Calculated properties

AuCa2Si3 (space group P6/mmm) was studied in DFT-r2SCAN, where its D_calc equals 4.71 g/cc, its signed distance to the hull of all other phases (positive above) equals 10 meV/atom, its cohesion energy equals 4.28 eV/atom and its total DOS at the Fermi energy equals 0.22 per eV per atom.
Within a fit to the RPA's screening (on r2SCAN's bands), B2AsP (space group P-4m2) is found to have an inverse screening radius of 1.38 Å⁻¹.
Within r2SCAN+U, HfMgO3 (space group R3c) is found to have an average volume per atom of 11.4 Å³ per atom.
The (01-1) surface of Y8AgIn7O24 (space group P-1) was studied in DFT-r2SCAN, where its valence band maximum below the vacuum level equals 6.21 eV.
Within DFT-r2SCAN, r-BN (space group R3m) is found to have an average volume per atom of 9.3 Å³ per atom. As measured, BN (F-43m) has a volume of 5.91 Å³/atom (diffraction).
CrRb3Se4 (space group Pnma) was studied in r2SCAN+rVV10, where its E_f equals -1.06 eV/atom.
A (100) slab of Al5BeZn5Mg4Li4NaTe20 (space group I-4) was studied in DFT-r2SCAN, where its surface formation energy equals 0.53 J m⁻².
Within DFT-r2SCAN, a (110) slab of CsCl-type NiHf (ISPIN = 1) is found to have a surface formation energy of 1.72 J m⁻².